Computed values

formula  space group  functional  result  observed
W3MoO12  P4/mmm  DFT-PBEsol  second-order elastic constant C33 631.2 GPa; second-order elastic constant C44 67.62 GPa; polycrystalline Poisson's ratio ν (Hill average) 0.275; speed of sound (longitudinal, polycrystalline) 8.054 km s⁻¹; polycrystalline transverse sound velocity 4.485 km s⁻¹; ΘD (elastic) 620.5 K  -
α-W  -  LAK  atomic volume 16 Å^3/atom  volume 15.85 Å³/atom (diffraction)